Simulation summary

Task: estimate the DFT-r2SCAN result for a SrCaRhGa(11-20) slab (space group R3m, #160) (t_film = 10.6 Å).
Answer: N(E) within ~0.2 eV of EF 0.659 states/eV per atom

Q: What does r2SCAN+SOC give for the point defect Pb(Si) (site 2 of 9) in ordered Ge0.5Si4.5C (space group Pmm2, #25) (on 1 of 36 sublattice sites) (remark: doubtful: it includes the strain energy of another functional's geometry)?
A: The energy of substitution is 2.19 eV.

Task: estimate the DFT-r2SCAN result for a Pd4Ni(001) slab (space group I4/mmm, #139) (t_film = 9.3 Å) (remark: doubtful: two programs disagree under PBEsol).
Answer: N(E) within ~0.2 eV of EF 1.032 states/eV per atom and maximum local spin moment 1.058 μ_B

Q: What does PET-OMat-S (machine-learned potential) give for Sc5As4Se (space group I4/m, #87)?
A: The C44 is 39.11 GPa, the Poisson's ratio (Hill) is 0.239, the longitudinal acoustic velocity (polycrystalline average) is 5.616 km/s, the isotropic aggregate VS is 3.288 km/s and the elastic Debye temperature θD is 395.6 K.

Task: estimate the rev-vdW-DF2 result for a sheet of NbTe3 (space group Cmcm, #63) (1L nanosheet).
Answer: N(E) within ~0.2 eV of EF 0.541 states/eV per atom

Task: estimate the r2SCAN+rVV10 result for the point defect Cr(V) in CaV2O5 (space group Pmmn, #59) (on 1 of 8 sublattice sites) (remark: not the ground state; doubtful: it includes the strain energy of another functional's geometry).
Answer: energy of substitution 2.07 eV

Task: estimate the DFT-PBEsol result for the point defect Sc(Ca) in Ca2LaIn9 (space group P4/mmm, #123) (on 1 of 4 sublattice sites).
Answer: energy of substitution 0.02 eV

Q: What does DFT-r2SCAN give for the point defect Sn(Sb) in PdPtSb2 (space group P-3m1, #164) (on 1 of 18 sublattice sites)?
A: The energy of substitution is -0.24 eV.

Task: estimate the DFT-HSE06 result for a LiGeBiTe3(11-20) slab (space group P3m1, #156) (t_film = 8.5 Å).
Answer: E_vac − E_VBM 4.91 eV

Task: estimate the vdW-DF-cx result for a sheet of Ti2Sn3S6Se4 (space group C2/m) (1 layer).
Answer: ΔEf -0.72 eV/atom

Task: estimate the DFT-r2SCAN result for the neutral point defect Ti(Ni) in ordered Hf0.5Ti0.5Ni2 (space group F-43m, #216) (periodic cell with 24 atoms).
Answer: average displacement of first-nearest-neighbor atoms away from the defect site -0.015 Å and maximum atomic displacement in the host lattice 0.149 Å

Q: What does DFT-r2SCAN give for BaCu2InSeS3 (space group Cm)?
A: The N(E) within ~0.4 eV of EF is 0.339 states/eV per atom and the enthalpy of mixing ΔH_mix from the I-42m end members BaCu2InS4 and BaCu2InSe4 is 5.020 meV/atom.

Task: estimate the DFT-r2SCAN result for a neutral Cu vacancy (site 4 of 4) in Cu8In3Sn (space group Cm) (36-atom cell, from the pure elements).
Answer: E_form 0.84 eV

Q: What does DFT-r2SCAN give for a RbMnVCl6(11-20) slab (space group P312, #149) (t_film = 6.3 Å)?
A: The E_vac − E_VBM is 6.40 eV.

Task: estimate the DFT (LDA) result for a Sc2SbSe(001) slab (space group Pnma, #62) (t_film = 20.2 Å).
Answer: N(E) within ~0.2 eV of EF 0.749 states/eV per atom

Q: What does PET-OMat-S (machine-learned potential) give for LaScNi2Ga2 (space group P-3m1)?
A: The average volume per atom is 18.5 Å^3/atom.

Q: What does vdW-DF3-opt1 give for a BaBiS2F(100) slab (space group P4/nmm, #129) (t_film = 6.3 Å) (remark: doubtful: it includes the strain energy of another functional's geometry)?
A: The surface energy per unit area is 0.76 J/m2.

Q: What does optB88-vdW give for the neutral point defect v(V) (site 5 of 6) in ordered V7W0.5Mo0.5 (space group Cmmm, #65) (periodic cell with 32 atoms)?
A: The N(E) within ~0.4 eV of EF is 1.454 states/eV per atom.

Q: What does DFT-PBEsol give for BaAg4Sb2 (space group P42/mnm)?
A: The N(E) within ~0.4 eV of EF is 0.255 states/eV per atom, the arithmetic mean of the Voigt and Reuss shear moduli is 20.20 GPa, the Young's modulus (Voigt–Reuss–Hill average) is 55.12 GPa, the C11 is 76.95 GPa, the C12 is 62.33 GPa and the C13 is 56.06 GPa.

Task: estimate the DFT-r2SCAN result for Ti2Mn2NiRuAl2 (space group P-4m2, #115).
Answer: average volume per atom 13.5 Å^3/atom

Task: estimate the DFT-r2SCAN result for the point defect Sn(V) in V2W3N5 (space group P-6m2, #187) (on 1 of 8 sublattice sites) (remark: doubtful: the cells may differ in a second way, such as a distortion that only some of them made, so their differences needn't come from the stated change).
Answer: energy of substitution 5.85 eV

Task: estimate the DFT-PBEsol result for a Cs2PdS2(010) slab (space group Immm, #71) (t_film = 18.4 Å).
Answer: electron affinity (EA) 3.12 eV

Task: estimate the r2SCAN+D3(BJ)-ATM result for Ag substituting for Ru in RuRh4Al5 (space group P4/mmm) (1 in 4).
Answer: energy of substitution 1.61 eV

Q: What does DFT-r2SCAN give for CaAgSb (space group Pnma, #62)?
A: The average volume per atom is 25.0 Å^3/atom.
As measured, it has a volume of 24.75 Å³/atom (diffraction).